{"compound": "tetragonal Al₂CoRu", "space_group": "#123", "system": "(001) plane strained biaxially by -2.4%, remaining dimensions unchanged", "method": "DFT (LDA)", "calculated electronic band gap [eV]": 0.0}
{"compound": "CdZnSSe", "space_group": "P3m1", "system": "-2.4% biaxial strain in the (0001) plane", "method": "HSE06@PBE", "calculated electronic band gap [eV]": 2.0, "measured": "Cd0.5Zn0.5S0.5Se0.5 (wurtzite, P63mc): band gap = 2.43 eV (film, 300 K, optical transmission)"}
{"compound": "tin monoxide", "system": "sheet, +4% uniaxial strain along the shortest lattice vector, other dimensions fixed", "method": "DFT-PBEsol", "calculated electronic band gap [eV]": 2.8}
{"compound": "Hf2ZrS6", "system": "sheet, +2% biaxial strain in its plane", "method": "rev-vdW-DF2", "calculated electronic band gap [eV]": 1.4}